{"compound": "MnPt3O6", "space_group": "Cmmm", "method": "r²SCAN+rVV10", "remark": "not the ground state", "largest spin moment on one atom [μB]": 4.384}
{"compound": "RbCrSe2", "space_group": "R3m", "method": "mTASK", "largest spin moment on one atom [μB]": 3.619}
{"compound": "Ba2V3O9", "space_group": "P21", "system": "+0.5% isotropic strain within the (001) plane", "method": "HSE12", "largest spin moment on one atom [μB]": 0.788, "energy relative to the unstrained cell [meV/atom]": 0.265, "mean in-plane stress, positive in tension [GPa]": 0.568}
{"compound": "gadolinium pyrosilicate", "space_group": "C2/m", "system": "pressure: 10 GPa", "method": "PBEsol+SOC", "largest spin moment on one atom [μB]": 6.737, "largest orbital moment on one atom, in size [μB]": 0.015}
{"compound": "Na2NiBr5", "space_group": "I4mm", "method": "DFT (PBEsol)", "largest spin moment on one atom [μB]": 0.649}
{"compound": "Ba2IrBiO6", "space_group": "P-1", "method": "HSEsol", "largest spin moment on one atom [μB]": 1.023}
{"compound": "cobalt pyrophosphate", "space_group": "C2/m", "method": "DFT (r2SCAN)", "largest spin moment on one atom [μB]": 2.682}
{"compound": "CaMgVI6", "space_group": "P312", "system": "+1% isotropic strain within the (0001) plane", "method": "HSE06+D3", "largest spin moment on one atom [μB]": 2.680, "energy relative to the unstrained cell [meV/atom]": 1.462, "mean in-plane stress, positive in tension [GPa]": 0.476}
{"compound": "Ba2LaRuO6", "space_group": "R-3", "measured": "Ba2LaRuO6 (P-1): ordered moment 1.96 μB (powder, for Ru, neutron diffraction)", "method": "rSCAN", "remark": "not the ground state", "largest spin moment on one atom [μB]": 2.111}
{"compound": "manganese hexafluorozirconate", "space_group": "Fm-3m", "system": "in the MnTiF6 lattice", "method": "AM05", "largest spin moment on one atom [μB]": 4.528}
{"compound": "Ca5VO6", "space_group": "C2/m", "method": "DFT (r2SCAN)", "remark": "not the ground state", "largest spin moment on one atom [μB]": 2.409}
{"compound": "CrAlH6", "space_group": "R-3", "method": "DFT (r2SCAN)", "largest spin moment on one atom [μB]": 2.358}
{"compound": "BaSrCoNiO6", "space_group": "F-43m", "method": "hybrid DFT (HSE06)", "largest spin moment on one atom [μB]": 3.222}
{"compound": "AgMnInTe3", "space_group": "P1", "method": "hybrid DFT (HSE06)", "largest spin moment on one atom [μB]": 4.603}
{"compound": "gadolinium vanadate", "space_group": "P4/nbm", "method": "HISS", "largest spin moment on one atom [μB]": 6.955}
{"compound": "FeNi2HgN", "space_group": "P4/mmm", "method": "DFT (r2SCAN)", "largest spin moment on one atom [μB]": 2.582}
{"compound": "BaCo2F6", "space_group": "P-31m", "system": "+2.4% uniaxial strain along [11-20], other dimensions held", "method": "hybrid DFT (HSE06)", "largest spin moment on one atom [μB]": 2.746, "energy relative to the unstrained cell [meV/atom]": 2.734, "uniaxial stress, positive in tension [GPa]": 2.292}
{"compound": "Ba2VO4", "space_group": "I4/mmm", "system": "under biaxial strain of +3% in the (100) plane, other dimensions fixed", "method": "hybrid DFT (HSE06)", "largest spin moment on one atom [μB]": 0.849, "energy relative to the unstrained cell [meV/atom]": 16.47, "mean in-plane stress, positive in tension [GPa]": 5.200}
{"compound": "cuprous chromite", "space_group": "Cmcm", "measured": "CuCrO2 (R-3m): ordered moment 2.8 μB (for Cr, give or take 0.2, the largest moment of an elliptical helix, at 5 K, by neutron diffraction, on a single crystal)", "method": "DFT (LDA)", "largest spin moment on one atom [μB]": 2.842}
{"compound": "GdGa3O6", "space_group": "R3", "system": "uniaxially strained by -1.2% along [0001]", "method": "RS-DDH", "largest spin moment on one atom [μB]": 6.842}
{"compound": "SrFe2S4", "space_group": "I4/m", "system": "on the lattice of BaFe2S4", "method": "MS-PBEl", "largest spin moment on one atom [μB]": 3.315}
{"compound": "CaMnF6", "space_group": "R-3m", "system": "in the SrMnF6 lattice", "method": "hybrid DFT (HSE06)", "largest spin moment on one atom [μB]": 2.667}
{"compound": "FeAs2O", "space_group": "Pmc21", "system": "uniaxially strained by -3.6% along [100]", "method": "M08-HX", "largest spin moment on one atom [μB]": 3.656}
{"compound": "CaRuO4", "space_group": "I41/a", "system": "+0.5% isotropic strain within the (001) plane", "method": "PBEsol+SOC", "largest spin moment on one atom [μB]": 0.968, "largest orbital moment on one atom, in size [μB]": 0.052}
{"compound": "CdNiC2O6", "space_group": "R-3", "system": "+2% isotropic strain within the (0001) plane", "method": "DFT (r2SCAN)", "largest spin moment on one atom [μB]": 1.722, "energy relative to the unstrained cell [meV/atom]": 6.026, "mean in-plane stress, positive in tension [GPa]": 4.731}
{"compound": "FeNO2F6", "space_group": "Cmmm", "system": "at 6 GPa", "method": "DFT (LDA)", "largest spin moment on one atom [μB]": 2.233}
{"compound": "La2InFeO6", "space_group": "R-3", "system": "in the La2GaFeO6 lattice", "method": "DFT (LDA)", "largest spin moment on one atom [μB]": 4.044}
{"compound": "NiWO4", "space_group": "P2/c", "system": "+0.75% biaxial strain in the (010) plane", "measured": "unstrained NiWO4 (P2/c): ordered moment 2.25 μB (single crystal, for Ni, single-crystal neutron diffraction)", "method": "r²SCAN+rVV10", "remark": "not the ground state", "largest spin moment on one atom [μB]": 1.675, "energy relative to the unstrained cell [meV/atom]": 1.110, "mean in-plane stress, positive in tension [GPa]": 2.233}
{"compound": "Mo4Se3", "space_group": "R-3m", "system": "in the Bi4Se3 lattice", "method": "hybrid DFT (HSE06)", "largest spin moment on one atom [μB]": 2.739}
{"compound": "Fr2MoCuI6", "space_group": "Fm-3m", "system": "pressure: 1 GPa", "method": "PBEsol+SOC", "remark": "not the ground state", "largest spin moment on one atom [μB]": 2.390, "largest orbital moment on one atom, in size [μB]": 0.006}
{"compound": "CrGaV2O8", "space_group": "C2/m", "method": "HLE17", "largest spin moment on one atom [μB]": 2.989}
{"compound": "nickel metasilicate", "space_group": "R-3", "system": "in the NiGeO3 lattice", "method": "HSEsol", "largest spin moment on one atom [μB]": 1.747}